Simulation summary

## In3B5N5P3 (space group P3m1)
rev-vdW-DF2 results
average volume per atom: 12.2 Å3/atom

## Lu$_{8}$O$_{8}$H$_{7}$F (space group R3m), pressurized to 20 GPa
PET-MAD-S 1.6+D3(BJ) (machine-learned potential) results
average volume per atom: 10.3 Å3/atom

## IrGa$_{2}$ (space group Fm$\bar{3}$m)
GGA-PBEsol results
D(E) averaged from about 0.2 eV below to about 0.2 eV above E$_{F}$: 0.428 states/eV per atom
average Fermi velocity: 8.686 10⁵ m/s

## HfTi$_{2}$SSe$_{5}$ (space group P3m1)
MGGAC results
calculated minimum vertical band gap: 0.328 eV

## Mn$_{6}$NiBi$_{2}$ (space group P$\bar{6}$2m)
BEEF-vdW results
remark: not the ground state
average volume per atom: 18.6 Å3/atom

## ordered Mg$_{0.5}$Zn$_{0.5}$Se (space group Pmc2$_{1}$)
PET-OMAD-S (machine-learned potential) results
lowest q = 0 optical phonon frequency ν$_{opt}$ (minus sign if imaginary): 45.07 cm^-1

## C$_{18}$H$_{12}$ (space group C2/c), pressurized to 1.5 GPa
HISS results
electron effective mass m*: 0.96 m_e

## NbMn2Ga (space group Fm-3m), on the lattice of MoMn2Ga
WC results
D(E) averaged from about 0.2 eV below to about 0.2 eV above E$_{F}$: 0.875 states/eV per atom
average Fermi velocity: 1.933 10⁵ m/s
electron spin polarization in an energy window around E$_{F}$: -90.66 %
largest local spin magnetic moment μ$_{spin}$: 1.242 μB

## CrRu$_{8}$ (space group I4/mmm)
GFN1-xTB (tight binding) results
bulk modulus: 219 GPa

## Rb$_{2}$AgNiF$_{6}$ (space group Fm$\bar{3}$m)
MACE-MPA-0 (machine-learned potential) results
average volume per atom: 16.1 Å3/atom

## t-HfO$_{2}$, under uniaxial strain of -0.8% in the [110] direction
r²SCAN results
calculated minimum vertical band gap: 5.341 eV
observed: unstrained HfO2 (monoclinic, P21/c): smallest direct gap = 5.61 eV (powder, 300 K, diffuse reflectance)

## Cd2GeO4 (space group I4/mmm)
DFT-LDA results
calculated energy band gap: 0.66 eV
observed: Cd2GeO4 (Pnma): optical gap = 3.15 eV (taken as an indirect transition, at an unstated temperature, from photoelectrolysis spectra)